DFT results

[HSE06, on the structure from r2SCAN+rVV10, of the electrons alone, at long wavelengths] La4O4Se3 (space group Amm2, #38): n_HSE06 = 2.585, optical birefringence from the HSE06 hybrid functional = 1.003
[r2SCAN] Ba3O2Cl(10-11) (space group P-3m1, #164): surface formation energy = 0.4 J/m2
[r2SCAN0] Mg2SrO3 (space group Immm, #71): theoretical energy gap = 6.3 eV
[r2SCAN+rVV10] Bi2SnPd6 (space group Pnma, #62), wavelength: 633, thickness: 10: minimum plasma energy over polarizations = 3.22 eV, ratio of the second-largest to the largest principal plasma energy = 0.95, R at 633 nm = 60 %, quasi-static Q_LSPR (−ε1/ε2) at 633 nm = 0.31, L* = 80, a* = 0.00
[Boltzmann equation in r2SCAN+rVV10] SnAc2Te (space group I4_1/amd, #141) (remark: without scattering by electrons; metallic, and in good metals electrons carry most of the heat; the lattice part leaves out scattering by electrons, so may be too high): ratio of largest to smallest principal lattice thermal conductivity at room temperature from the phonon Boltzmann equation at the r²SCAN level = 1.47, 300 K lattice thermal conductivity (LTC) in the lowest-κ direction from r2SCAN Boltzmann transport calculations = 8.38 W/(m·K), κl,avg (300 K, phonon BTE, r2SCAN) = 11.01 W/(m·K)
[r2SCAN+rVV10] GaSiO3 (space group I4_1/a, #88): E_f = -2.4 eV/atom
[r2SCAN+rVV10] ZnLi2SiTe4 (space group I-42m, #121): m*_DOS,e = 0.44 m_0, hole density-of-states effective mass = 3.14 m_0, smallest vertical gap to the next band up among states near the conduction band edge = 1.05 eV, smallest principal value of the conduction-band effective mass tensor = 0.25 m_0, effective electron mass mn* in the direction of largest mass = 0.32 m_0, splitting between the spin-up and spin-down conduction band minima = 0.00 eV
[r2SCAN+rVV10] AuCu3-type ThSn3 (space group Pm-3m): shear elastic modulus = 32 GPa, Young modulus = 84 GPa
[r2SCAN] AlMnCu2Se4(112) (space group I-4, #82): surface formation energy = 0.5 J/m2
[r2SCAN with the coupling to phonons] Al3RuY3Si2 (space group P-62m, #189): Sommerfeld coefficient γ (r2SCAN, SOC-corrected where applicable) = 8.00 mJ/(mol K²)
[r2SCAN] Ru3ZrC(111) (space group Pm-3m, #221): surface formation energy = 2.7 J/m2
[r2SCAN+U] SnCrSbO6 (space group P4_2nm, #102): total magnetic moment per atom = 0.0 μB per atom
[r2SCAN] Fe4Cu3LaO12 (space group Im-3, #204): mean atomic volume = 10 A^3/atom; vs experimental value: volume = 10.21 Å³/atom (100 K, diffraction)
[r2SCAN+rVV10] BeB2C2 (space group Pmmn, #59): E_f = -0.2 eV/atom
[G0W0@r2SCAN (with r2SCAN's spin-orbit coupling added)] AlInNa2Te4 (space group I-4, #82): minimum vertical band gap from one-shot GW with spin-orbit coupling = 2.90 eV, theoretical energy of the minimum direct gap above Eg in G₀W₀ with SO coupling = 0.00 eV
[r2SCAN] ordered Ga0.75Al0.25N (space group Pm, #6): largest eigenvalue of κ_lat (r2SCAN, phonon BTE, T = 300 K) = 164.85 W/(m·K)